When Bi3SbSe3 in P21/m is calculated with r²SCAN+rVV10, the bulk modulus is 26 GPa.
We ran r2SCAN on ScMg3B8 in Fmmm and found that its bulk modulus is 164 GPa.
We ran r2SCAN on Co1 Fe1 Ga1 Ni1 in F-43m, #216 and found that its bulk modulus is 185 GPa.
We ran r2SCAN on Al5 B6 Co1 O18 in P-1, #2 and found that its bulk modulus is 229 GPa.
When F1 O1 V1 in Pnma, #62 is calculated with r²SCAN+U, the bulk modulus is 109 GPa.
We ran r2SCAN on rutile TaO2 in P4_2/mnm, #136 and found that its bulk modulus is 274 GPa.
We ran r2SCAN on Sr6Sn2NF in Fm-3m and found that its bulk modulus is 41 GPa.
We ran r²SCAN+rVV10 on As2 Ga1 Ge2 Li1 Si5 in P2_1/m, #11 and found that its bulk modulus is 64 GPa.
We ran r²SCAN+rVV10 on Heusler Fe2TiSn and found that its bulk modulus is 136 GPa.
We ran r²SCAN+rVV10 on Bi1 Cl1 O2 Pb1 in Pnma, #62 and found that its bulk modulus is 57 GPa. Measurements on Bi1 Cl1 O2 Pb1 (tetragonal Sillen X, I4/mmm) find a bulk modulus of 56 GPa (powder, 300 K, high-pressure synchrotron XRD).
When Ge4 Re3 Te3 in Im-3m, #229 is calculated with r²SCAN+rVV10, the bulk modulus is 145 GPa.
We ran r2SCAN on Al1 Li1 S4 Si1 in I-4, #82 and found that its bulk modulus is 36 GPa.
We ran r²SCAN+rVV10 on As2 Be5 Se4 Si1 in P-4m2, #115 and found that its bulk modulus is 83 GPa.
We ran r²SCAN+rVV10 on La1 O3 Sr2 in C2/m, #12 and found that its bulk modulus is 108 GPa.
We ran r2SCAN on X2-Sc2SiO5 and found that its bulk modulus is 134 GPa.
When BaSrCu2As2 in P-3m1 is calculated with r2SCAN, the bulk modulus is 61 GPa.